Simulation summary

According to PBEsol, tetragonal KLiSeO4 (I-4m2) has a V/N of 23.2 Å³ per atom.

According to SCAN+rVV10, tetragonal Rb5AuO2Se (P4/mmm) has a V/N of 31.7 Å³ per atom.

At the r²SCAN level, tetragonal ordered Mo2.5W0.5Ru2 (P4/mmm) shows a V/N of 15.0 Å³ per atom.

At the PBEsol level, cubic Ta-Co-Al compound TaCo2Al (Fm-3m) (-1% biaxial strain parallel to (110)) shows a V/N of 12.6 Å³ per atom.

At the r²SCAN level, orthorhombic ordered Ba0.25Sr0.5Ca0.25S (Cmmm) (-3% biaxial strain parallel to (001)) shows a V/N of 26.7 Å³ per atom.

At the MACE-MPA-0+D3(BJ) (machine-learned potential) level, monoclinic SnZnO2 (tin zinc oxide) (P21/m) shows a V/N of 14.5 Å³ per atom.

According to LDA, trigonal Mg6STe5 (P3m1) has a V/N of 30.3 Å³ per atom.

According to SevenNet-0 (machine-learned potential), orthorhombic Mn-Fe compound Mn13Fe3 (Amm2) (+2.4% biaxial strain parallel to (100)) has a V/N of 10.8 Å³ per atom.

According to r²SCAN, monoclinic CdCl3 (cadmium chloride) (C2) (remark: doubtful: it relaxed to a cell whose proportions differ from the given one's by over 8%) has a V/N of 28.8 Å³ per atom.

At the SevenNet-0 (machine-learned potential) level, orthorhombic Ba2SrZr3O9 (barium strontium zirconium oxide) (Pmm2) shows a V/N of 15.2 Å³ per atom.

At the OFR2 level, cubic Pd-Tl compound Pd7Tl (Fm-3m) shows a V/N of 15.4 Å³ per atom.

According to PBEsol, tetragonal Hf2Ir2Co2InSi (P-4m2) has a V/N of 15.1 Å³ per atom.

According to r2SCAN+D3(BJ)-ATM, tetragonal La2RhPdB2N2 (P-4m2) has a V/N of 14.1 Å³ per atom.

At the SevenNet-0 (machine-learned potential) level, rhombohedral BaIrF6 (barium iridium fluoride) (R-3m) (+3% uniaxial deformation along [11-20]) shows a V/N of 15.8 Å³ per atom. Measurements on unstrained BaIrF6 (R-3) find a volume of 14.38 Å³/atom (293 K, diffraction).

According to PET-OMat-S (machine-learned potential), tetragonal Co-Pt-Al compound CoPt3Al12 (P4/mmm) has a V/N of 14.7 Å³ per atom.

At the PET-MAD-S 1.6 (machine-learned potential) level, B-type Sc2O3 shows a V/N of 11.1 Å³ per atom. Experimentally, Sc2O3 (Ia-3) has a volume of 11.96 Å³/atom (diffraction).

At the SevenNet-0 (machine-learned potential) level, LaYAl2O6 (Imm2) shows a V/N of 10.8 Å³ per atom.

At the PET-OMat-S (machine-learned potential) level, monoclinic ordered Ga0.4Sc0.6N (C2/m) (+1% biaxial strain parallel to (010)) shows a V/N of 11.1 Å³ per atom.

According to r²SCAN, orthorhombic Ti4CN3 (Cmmm) (-1.6% uniaxial deformation along [010]) has a V/N of 9.6 Å³ per atom.

According to HSE06, orthorhombic SrSc2O4 (strontium scandium oxide) (Ama2) has a V/N of 17.4 Å³ per atom.

According to PBEsol, hexagonal NaGaO2 (sodium gallium oxide) (P63/mmc) has a V/N of 12.4 Å³ per atom. In experiments on NaGaO2 (Pna21), the volume is 13.12 Å³/atom (diffraction).

According to r2SCAN+rVV10, Mg4GaSn5 (P4/mmm) has a V/N of 23.1 Å³ per atom.

According to HSE06, Hf3NbCN3 (Amm2) (-1.5% biaxial strain in the (001) plane) has a V/N of 11.3 Å³ per atom.

At the r2SCAN-L level, orthorhombic V-Pd compound V4Pd (Fmmm) (at 12 GPa) shows a V/N of 13.0 Å³ per atom.